Tl3Bi2InSe6 in C2/m
functional: r²SCAN+rVV10
volume: 28.6 Å³/atom

BaHg(SeO3)2 in R-3
functional: DFT-r2SCAN
volume: 16.9 Å³/atom

In7Sn2 in P-31m
functional: DFT-r2SCAN
volume: 26.6 Å³/atom

BaCu(SeO3)2 in P2_1/c
functional: DFT-r2SCAN
volume: 15.7 Å³/atom
lab value: BaCu(SeO3)2 (C2/c): volume = 16.47 Å³/atom (diffraction)

K3TiF8 in Cmcm
functional: DFT-r2SCAN
volume: 17.0 Å³/atom

C7H8ClNO3S in Cc
functional: r²SCAN+rVV10
volume: 10.0 Å³/atom
lab value: volume = 10.41 Å³/atom (173 K, diffraction)

Nb5Ir4Au in P4/mmm
functional: DFT-r2SCAN
volume: 16.1 Å³/atom

Bi2Cu2O2TeS in P4mm
functional: DFT-r2SCAN
volume: 17.9 Å³/atom

MnNiPtGa in F-43m
functional: DFT-r2SCAN
volume: 13.6 Å³/atom

Ba2MgGa3Ge4 in P-4m2
functional: DFT-r2SCAN
volume: 23.4 Å³/atom

TaZn8 in I4/mmm
functional: DFT-r2SCAN
volume: 14.4 Å³/atom

Li4AlAsO6 in C2
functional: DFT-r2SCAN
volume: 8.1 Å³/atom